Calculated properties

Crystal	Space group	Case	Theory	Remark	Result	observed
TaHfTe2Se2	No. 10	-	HSE06+D3(BJ)	-	calculated energy gap 0.00 eV	-
Al5Mo	No. 167	Fe substitutional on Al (next to 9 Al and 3 Mo), 10% Fe doping	DFT-HSE06	-	density of states within about 0.4 eV of the Fermi energy 0.214 states/eV per atom; spin polarization around the Fermi energy -37.18 %; total spin moment per cell 3.837 Bohr magnetons; highest spin moment of any atom 3.192 Bohr magnetons	-
RuO2	No. 12	-	HSE03	-	calculated energy gap 0.00 eV	RuO2 (P42/mnm): band gap 0 eV (a metal, no gap)
Cd2HgSeTe2	Cmc21	(010) surface, 11.7 Å film	HSE12	-	IP 5.94 eV	-
Sn2CdO2Br2	-	N substitutional on O in a sheet, 25% N doping	LAK	-	electron work function 5.73 eV	-
SrHN (001)	No. 63	8.1 Å slab	DFT (LDA)	-	EA 1.81 eV	-
TlFr4Br5 (100)	No. 79	11.3 Å slab	DFT-HSE06	doubtful: it includes the strain energy of another functional's geometry	surface formation energy 0.10 J m⁻²	-
Bi5Y6Te (010)	No. 12	13.2 Å slab	SevenNet-0 (machine-learned potential)	-	surface formation energy 0.74 J m⁻²	-